Simulation summary

rhombohedral Sb (R-3m), (0001)-plane biaxial strain: +2.4%, cell clamped out of plane by DFT (PBEsol) (remark: without LO-TO splitting) → top optical phonon 134 cm⁻¹ [expt.: unstrained Sb (R-3m): highest zone-centre phonon 150.8 cm⁻¹ (single crystal, 290 K, femtosecond pump-probe reflectivity)]
CuPt-ordered In2PAs (R3m), under biaxial strain of -1.5% in the (0001) plane by DFT (PBE) (remark: without LO-TO splitting) → top optical phonon 296 cm⁻¹
rhombohedral BiSbSeTe2 (R3m) by PET-MAD-S 1.6+D3(BJ) (machine-learned potential) (remark: without LO-TO splitting) → top optical phonon 175 cm⁻¹
hexagonal MoWS4 (P-6m2), under biaxial strain of -1% in the (0001) plane by DFT (LDA) (remark: without LO-TO splitting) → top optical phonon 477 cm⁻¹
monoclinic Pd3Fe (C2/m) by PET-OMat-S (machine-learned potential) (remark: without LO-TO splitting) → top optical phonon 241 cm⁻¹
Ti2Fe4SnC (P4/mmm) by PET-OMat-S (machine-learned potential) (remark: without LO-TO splitting) → top optical phonon 365 cm⁻¹
hexagonal Li3Bi (P63/mmc) by DFT (PBE) (remark: without LO-TO splitting) → top optical phonon 397 cm⁻¹
trigonal Cd3MgSe3Te (P3m1) by DFT (r2SCAN) (remark: without LO-TO splitting) → top optical phonon 305 cm⁻¹
cubic Pb2ZrTiO6 (Fm-3m) by MACE-MPA-0 (machine-learned potential) (remark: without LO-TO splitting) → top optical phonon 780 cm⁻¹
hexagonal MoSeTe (P-6m2), under biaxial strain of -2% in the (0001) plane by rev-vdW-DF2 (remark: without LO-TO splitting) → top optical phonon 337 cm⁻¹
NaLiSe2 (P63/mmc) by SevenNet-l3i5 (machine-learned potential) (remark: without LO-TO splitting) → top optical phonon 270 cm⁻¹
rock-salt TiC (Fm-3m), P = 12 GPa by GFN1-xTB (tight binding) (remark: without LO-TO splitting) → top optical phonon 426 cm⁻¹
hexagonal Ir2Cu3Al3 (P-6m2) by PET-OMAD-S (machine-learned potential) (remark: without LO-TO splitting) → top optical phonon 399 cm⁻¹
cubic Ru2FeSi (Fm-3m) by SevenNet-l3i5 (machine-learned potential) (remark: without LO-TO splitting) → top optical phonon 222 cm⁻¹
trigonal Ge7C (P3m1) by GFN1-xTB (tight binding) (remark: without LO-TO splitting) → top optical phonon 511 cm⁻¹
tetragonal NbN (I41md), under biaxial strain of -1.5% in the (001) plane by PET-OMAD-S (machine-learned potential) (remark: without LO-TO splitting) → top optical phonon 577 cm⁻¹
Cd4Zn4S7Se (P3m1) by PET-OMat-S (machine-learned potential) (remark: without LO-TO splitting) → top optical phonon 317 cm⁻¹
rock-salt ZrC, uniaxially strained by +1.5% along [001] by PET-MAD-S 1.6 (machine-learned potential) (remark: without LO-TO splitting) → top optical phonon 403 cm⁻¹ [expt.: unstrained ZrC (Fm-3m): zone-centre TO phonon 13 THz, or 434 cm⁻¹ (zone-centre optical mode, TO and LO not distinguished)]
tetragonal HfTiN2 (P4/mmm) by PET-OMat-S (machine-learned potential) (remark: without LO-TO splitting) → top optical phonon 533 cm⁻¹
rhombohedral Nb2MnCoSb2 (R3m) by SevenNet-0 (machine-learned potential) (remark: without LO-TO splitting) → top optical phonon 229 cm⁻¹
orthorhombic MgCd2ZnS4 (Pmmm) by SevenNet-0 (machine-learned potential) (remark: without LO-TO splitting) → top optical phonon 291 cm⁻¹
In2GaNSb2 (P3m1) by DFT (PBE) (remark: without LO-TO splitting) → top optical phonon 473 cm⁻¹
trigonal MgSnN2 (P3m1), lattice parameters set to MgGeN2 values by vdW-DF-C09 (remark: without LO-TO splitting) → top optical phonon 744 cm⁻¹
fluorite-type CoSi2 (Fm-3m), -1.5% biaxial strain in the (001) plane by GFN1-xTB (tight binding) (remark: without LO-TO splitting) → top optical phonon 349 cm⁻¹
monoclinic Pb2Zn2SSe3 (Pm) by SevenNet-l3i5 (machine-learned potential) (remark: without LO-TO splitting) → top optical phonon 268 cm⁻¹
rutile GeO2 (P42/mnm), at 15 GPa by DFT (PBE) (remark: without LO-TO splitting) → top optical phonon 867 cm⁻¹ [expt.: GeO2 (rutile-type, P42/mnm) at ambient pressure: highest zone-centre phonon 873 cm⁻¹ (300 K, micro-Raman spectroscopy)]
rhombohedral KBiO2 (R-3m) by MACE-MPA-0 (machine-learned potential) (remark: without LO-TO splitting) → top optical phonon 360 cm⁻¹
wurtzite AlAs (P63mc), on the lattice of GaAs by GFN1-xTB (tight binding) (remark: without LO-TO splitting) → top optical phonon 294 cm⁻¹ [expt.: unstrained AlAs (zinc blende, F-43m): highest zone-centre phonon 363 cm⁻¹ (Raman)]
coloradoite (HgTe), uniaxially strained by +1.6% along [110] by MACE-MPA-0 (machine-learned potential) (remark: without LO-TO splitting) → top optical phonon 97 cm⁻¹ [expt.: HgTe (zinc blende, F-43m): highest zone-centre phonon 116 cm⁻¹ (film, 1.5 K, resonant Raman scattering)]
rhombohedral Sc2BiFeO6 (R3) by PET-OMat-S (machine-learned potential) (remark: without LO-TO splitting) → top optical phonon 616 cm⁻¹
hcp Cu by DFT (PBE) (remark: without LO-TO splitting) → top optical phonon 235 cm⁻¹
HfZrO4 (P-4m2), +1.5% biaxial strain in the (001) plane by PET-OMat-S (machine-learned potential) (remark: without LO-TO splitting) → top optical phonon 617 cm⁻¹